Computed values

CsNa4 in Immm, orthorhombic by DFT-LDA (remark: without LO-TO splitting) -> maximum zone-center phonon frequency (no LO-TO splitting) 117 cm-1
CaMgF4 in Cmmm, +3.6% uniaxial strain along [100] by GGA-PBEsol -> cell volume per atom 13.5 Å^3/atom
4H-barium ruthenium trioxide in P6_3/mmc, hexagonal, +3% (0001) biaxial strain by GGA-PBE (remark: doubtful) -> mean density of states in a window of roughly ±0.4 eV centred on E_F 0.669 states/eV per atom
Zn4Se3O in P-43m, cubic by GGA-PBE -> cell volume per atom 20.3 Å^3/atom
Sb2Te3 (antimony tritelluride), freestanding sheet, -3% equibiaxial in-plane strain by HSEsol -> theoretical energy band gap 1.08 eV
Sn2VS4Se2, freestanding sheet by GGA-PBE (remark: doubtful) -> valence band maximum below the vacuum level 5.87 eV
Au4SnIn in R3, rhombohedral, at 8 gigapascals by r²SCAN -> mean density of states in a window of roughly ±0.2 eV centred on E_F 0.274 states/eV per atom
Pb2ZrTiO6 (lead zirconate titanate 50/50) in P2_1/c, monoclinic by GGA-PBE -> harmonic average of the effective mass of holes over crystal directions 0.586 m_0
PbS2O5 in P2_1/c, monoclinic, +2% (001) biaxial strain by TPSS (remark: doubtful) -> effective mass of electrons 1.54 m_0
Mg2MnGa3 in Cmcm by GGA-PBE -> magnetic moment per atom 0.00 μB per atom
CeTe3 (cerium tritelluride), freestanding sheet, +2% equibiaxial in-plane strain by GGA-PBE -> work function φ 4.73 eV
ZrTiGe2 in Pmmn, orthorhombic by optB88-vdW -> theoretical energy band gap 0.00 eV
Cu3Sn in P6_3/mmc, hexagonal by DFT-LDA -> cell volume per atom 13.4 Å^3/atom; vs measured: Cu3Sn (Cmcm): volume 14.29 Å³/atom (293 K, diffraction)
Sn4S2SeTe in Pm, monoclinic by optB86b-vdW -> heat of formation -0.48 eV atom⁻¹
Ga2Al3P5 in C2, monoclinic, at the lattice parameters of Ga2Al3As5 by GGA-PBEsol -> nearest-neighbor distance averaged over all atoms 2.454 Å, ⟨d_NN⟩ (P site, 4-fold coordination) 2.455 Å
SiC (carborundum) in P6_3/mmc, hexagonal by GGA-PBE (remark: doubtful: it includes the strain energy of another functional's geometry) -> ΔE relative to R3m 786.7 meV per atom
GaSb (gallium(III) antimonide), +3% (001) biaxial strain by GGA-PBEsol -> elastic strain energy 11.74 meV per atom, average of the two in-plane principal stresses (tension taken as positive) 2.281 GPa
Au2Pb in Fd-3m, cubic, +2.4% (110) biaxial strain by EAM (force field) -> lowest zone-centre optic mode frequency (negative when imaginary) 41.23 cm-1
GdYO2 in R3m, rhombohedral, -1% (0001) biaxial strain by GGA-PBE (remark: doubtful) -> mean density of states in a window of roughly ±0.2 eV centred on E_F 0.771 states/eV per atom, spin polarization P close to the Fermi level 8.81 %
Pb2CuO3 in Immm, orthorhombic by LAK (remark: doubtful: it includes the strain energy of another functional's geometry) -> heat of formation -1.10 eV atom⁻¹
Sn2Si4CGe5 in P1, triclinic, sheared by +1.5% between the [001] and [010] axes by r²SCAN -> nearest-neighbor distance averaged over all atoms 2.271 Å, shortest Sn–neighbor distance in the first coordination shell 2.360 Å, largest Sn–ligand distance in the first coordination shell 2.570 Å
Mg2HfGeO6 in R3, rhombohedral by DFT-LDA (remark: doubtful) -> harmonic average of the effective mass of holes over crystal directions 1.652 m_0
CdS in P63mc, on the lattice of CdSe by GGA-PBE -> elastic stiffness coefficient c33 56.45 GPa, elastic stiffness coefficient c44 16.21 GPa, Poisson's ratio ν_H in the Hill approximation 0.230, longitudinal wave speed c_L in a polycrystal 3.573 km s⁻¹, speed of sound (shear waves, polycrystal) 2.117 km s⁻¹, Debye temperature (elastic) 225.1 K; vs measured: unstrained CdS (P63mc): Poisson's ratio 0.38, transverse speed of sound 1.8 km/s (300 K), Debye temperature 219 K; unstrained CdS (hexagonal, P63mc): C33 93.6 GPa (single crystal, constant electric field), C44 14.7 GPa (single crystal, 293 K, ultrasonic); unstrained CdS (hexagonal, point group 6mm, P63mc): longitudinal speed of sound 4500 m/s (single crystal, extensional mode)
Si3C2Ge in Imm2, orthorhombic, (001) in-plane biaxial strain of -3%, no out-of-plane cell relaxation by GGA-PBE -> mean density of states in a window of roughly ±0.2 eV centred on E_F 0.128 states/eV per atom, average of the two in-plane principal stresses (tension taken as positive) -10.46 GPa
Cd2Sc2InGaO8 in C2/m, monoclinic by HSEsol -> theoretical energy band gap 3.19 eV
HfZrTi2O8 in C222, orthorhombic, -2% (100) biaxial strain by r²SCAN (remark: doubtful) -> effective mass of electrons 0.79 m_0
HgZn3S2Se2 in Amm2, orthorhombic, -1% (010) biaxial strain by WC -> effective mass of electrons 0.09 m_0
Rb2Mg2SbBi in P4mm by PBEsol+D3 -> cell volume per atom 33.3 Å^3/atom
Cd2Zn3O5 in Immm, at 4 GPa by GGA-PBEsol (remark: doubtful) -> mean density of states in a window of roughly ±0.2 eV centred on E_F 0.049 states/eV per atom
Bi5SbSe2Te7 in P3m1, trigonal, +1% (0001) biaxial strain by r2SCAN+D3(BJ) -> cell volume per atom 33.4 Å^3/atom
AgYS2 in R-3m, rhombohedral, at the lattice parameters of NaYS2 by GGA-PBEsol -> nearest-neighbor distance averaged over all atoms 2.781 Å, ⟨d_NN⟩ (Ag site, 6-fold coordination) 2.859 Å
α-calcium difluoride by SCAN -> effective mass of electrons 0.56 m_0